ZnAl2S4 (I-4) | r2SCAN+rVV10 | volume 20.5 Å³/atom; vs experimental value: ZnAl2S4 (Fd-3m): volume 17.88 Å³/atom (diffraction)
Co3 Ga1 Nb2 (P63/mmc, #194), (10-10) surface | DFT (r2SCAN) | surface energy 2.54 J/m2
Ag1 Nb1 O3 (C2/m, #12) | DFT (r2SCAN) | volume 14.2 Å³/atom; vs experimental value: Ag1 Nb1 O3 (Pbcm): volume 12.15 Å³/atom (292 K, diffraction)
Sc3CuGe3 (C2/m), (20-1) surface | r2SCAN+rVV10 | work function 3.34 eV
Ca1 O16 S16 Zn31 (C2, #5) | r2SCANh | density 4.79 g/cm³ | energy above competing phases 81 meV/atom
Cu3 La1 (P63/mmc, #194) | DFT (r2SCAN) | energy of formation -0.08 eV/atom
Er2MgCu2 (P4/mbm), (201) surface | PET-MAD, on structures that it relaxed and DFT didn't (remark: on (201), with the saddle 0.71 eV below the gas) | barrier to splitting gaseous H2O by a learned potential, which relaxed the structures 0.00 eV
Hf2 N3 Rb1 (I4/mmm, #139) | hybrid DFT (HSE06) | computed band gap 2.39 eV
Au1 O6 Sc3 (P-1, #2) | DFT (r2SCAN) | energy of formation -2.92 eV/atom
Ba1 Rh2 Si9 (C2/c, #15) | DFT-PBEsol | density 4.83 g/cm³ | energy above competing phases -51 meV/atom
Pb7SiO16 (Immm) | hybrid DFT (HSE06) | computed band gap with spin-orbit coupling 0.25 eV
Cu3 Mg2 Rh1 (R-3m, #166), (10-11) surface | DFT (r2SCAN) | work function 3.58 eV